DFT results

[HSE06 hybrid DFT] tetragonal AsBiY2 (space group P4/nmm, tetragonal): lowest optical phonon at the zone centre (negative if imaginary) = -46.60 cm⁻¹
[r2SCAN meta-GGA] cubic Mg3NiO4 (space group Pm-3m, cubic), uniaxially strained by +3% along [110], zero transverse strain: net magnetic moment = 0.00 μB per atom
[vdW-DF-C09] tetragonal Cs4Na4PoTe3 (space group I4mm, tetragonal): volume = 39.4 Å³ per atom
[HISS+SOC] IrGe2 (space group I4/mcm): volume = 15.4 Å³ per atom
[evGW0@PBEsol] tetragonal I6InSeTl (space group I-4, tetragonal): calculated band gap = 2.03 eV
[MS-PBEl] Mg4IrAuSn2 (space group P-6m2): formation energy = -0.40 eV per atom
[PET-OMat-S (machine-learned potential)] tetragonal Al7Ba2Sn (space group P-4m2, tetragonal): bulk modulus = 49 GPa
[N12] orthorhombic Al2IrPt (space group Cmmm, orthorhombic): lowest optical phonon at the zone centre (negative if imaginary) = 16.39 cm⁻¹
[r2SCAN+D3(BJ)-ATM] La2LuAlO6 (space group P21/c): calculated smallest direct gap = 4.778 eV
[DFT-LDA] orthorhombic Au4CuGa (space group Cmmm, orthorhombic): density of states within about 0.2 eV of the Fermi level = 0.336 states/eV per atom
[r2SCAN+rVV10] hexagonal MgPbS2 (space group P6_3mc, hexagonal): formation energy = -1.11 eV per atom
[AK13] tetragonal Ga2In3N5 (space group I-4m2, tetragonal): mean electron effective mass = 0.10 electron masses
[PET-OMat-S (machine-learned potential)] rhombohedral AlIn2N4Sc (space group R-3m, rhombohedral): bulk modulus = 178 GPa
[PET-OMat-S (machine-learned potential)] LaY2In3 (space group P4/mmm): volume = 28.0 Å³ per atom
[HSE06 hybrid DFT] Pd5Pb (space group R32): lowest optical phonon at the zone centre (negative if imaginary) = 62.29 cm⁻¹
[GGA-PBEsol] zinc-blende GaN (space group F-43m, cubic), at 4 GPa (remark: without LO-TO splitting): highest zone-center phonon frequency = 550 cm⁻¹ [lab value: GaN (F-43m) at ambient pressure: highest zone-centre phonon 552 cm⁻¹]
[DFT-LDA] trigonal GeSnTe3 (space group P-31m, trigonal): volume = 30.2 Å³ per atom
[GGA-PBEsol] Na2BF5 (space group I41/amd): bulk modulus = 30 GPa
[HLE17] tetragonal Co2Mo2NiPt (space group P4/mmm, tetragonal): density of states within about 0.2 eV of the Fermi level = 0.969 states/eV per atom
[HSE06 hybrid DFT] hexagonal Co3Mo2Pt (space group P-6m2, hexagonal) (remark: doubtful): volume = 13.8 Å³ per atom
[MS-PBEl] orthorhombic C3SiTa4 (space group Pmm2, orthorhombic): formation energy = -0.01 eV per atom
[r2SCAN meta-GGA] trigonal C4HfSn2Ti (space group P3m1, trigonal), biaxially strained by -3% in the (11-20) plane: calculated band gap = 1.32 eV
[PET-OMat-S (machine-learned potential)] tetragonal AlHf4Ru (space group I422, tetragonal) (remark: without LO-TO splitting): highest zone-center phonon frequency = 341 cm⁻¹
[HISS+SOC] TaWSe3S (space group Pm), +0.75% biaxial strain in the (001) plane: density of states within about 0.2 eV of the Fermi level = 0.327 states/eV per atom